First-principles data

Q: What does DFT (r2SCAN) give for a (112̄0) slab of rubidium chromium vanadium chloride RbCrVCl₆ (P312) (12.4-Å-thick slab)?
A: The electron affinity (EA) is 5.2 eV.

Task: estimate the HISS result for a (001) slab of scandium gallium oxide ScGaO₃ (C2/c) (5.3-Å-thick slab).
Answer: calculated band gap Eg 5.5 eV

Q: What does DFT (r2SCAN) give for a (001) slab of NpN (neptunium nitride) (Fm3̄m) (4.8-Å-thick slab)?
A: The D(E) averaged from about 0.2 eV below to about 0.2 eV above EF is 1.260 states/eV per atom, the degree of spin polarisation around EF is 94.11 % and the maximum spin magnetic moment on a single atom is 3.706 Bohr magnetons.

Task: estimate the hybrid DFT (HSE06) result for a Pb-on-Nb substitution in B-niobium pentoxide (C2/c) (1/8 substitution).
Answer: calculated energy gap between occupied and unoccupied states 1.851 eV, cell spin magnetic moment 1 Bohr magnetons and maximum spin magnetic moment on a single atom 0.601 Bohr magnetons

Q: What does hybrid DFT (HSE06) give for a vanadium-on-Nb substitution in intermetallic NbAu (Cmme) (1/16 substitution)?
A: The substitution energy E_sub is 0.4 eV.

Q: What does hybrid DFT (HSE06) give for an In-on-Ge substitution in K₂MnGeF₆ (R3̄) (1/4 substitution)?
A: The calculated largest eigenvalue gap in the neighborhood of the Fermi level is 1.556 eV, the calculated energy gap between occupied and unoccupied states is 1.500 eV, the cell spin magnetic moment is 19 Bohr magnetons and the maximum spin magnetic moment on a single atom is 4.623 Bohr magnetons.

Task: estimate the DFT-PBEsol result for V substituting for Zn (site 2 of 2) in Cd2ZnTe3 (P1) (1 in 4).
Answer: substitution energy E_sub 1.6 eV

Task: estimate the vdW-DF-cx result for Ti3Au3Zn3AlGa2 (P-1).
Answer: D(E) averaged from about 0.4 eV below to about 0.4 eV above EF 0.607 states/eV per atom

Q: What does TASK give for Li3SbNi2O6 (C2/m)?
A: The maximum spin magnetic moment on a single atom is 1.653 Bohr magnetons.
In experiments on Li3SbNi2O6 (C2/m), the ordered moment is 1.62 μB (for Ni, at a low temperature, by neutron diffraction, on a powder).

Q: What does r2SCAN+SOC give for a Sb-on-Sc substitution in AlB2-type scandium diboride (1/8 substitution)?
A: The D(E) averaged from about 0.4 eV below to about 0.4 eV above EF is 0.287 states/eV per atom.

Q: What does WC give for a (100) slab of Ag₂GeS₃ (Imm2) (3.8-Å-thick slab)?
A: The electron affinity (EA) is 3.7 eV.

Q: What does DFT-PBEsol give for a (100) slab of intermetallic V₃Rh₇ (t_film ≈ 13 Å, surface ∥ parent {110}_cubic, outermost Rh → Au)?
A: The average nearest-neighbor distance is 2.523 Å, the distance between the outermost atomic planes is 12.18 Å and the distance from a substituent to the closest unsubstituted atom of the slab is 2.660 Å.